Computed values

orthorhombic Sb₂Te₃ (space group Pnma, No. 62) was studied in PBE+D3(BJ), where its volume equals 32 A^3/atom. When Sb2Te3 (R-3m) is measured, the volume is 31.97 Å³/atom (302 K, diffraction).